Computed values

orthorhombic Au₂O₃ (Fdd2) by PBEsol -> unit-cell edge length a 10.47 angstrom, cell length b 12.83 angstrom, c 3.921 angstrom, volumetric mass density 11.14 g/cm3, average nearest-neighbour interatomic distance 1.982 angstrom, smallest interatomic separation 1.962 angstrom; vs experiment: a = 10.52, b = 12.827, c = 3.838 Å (diffraction, on the paper's own axes), density = 10.61 g/cm³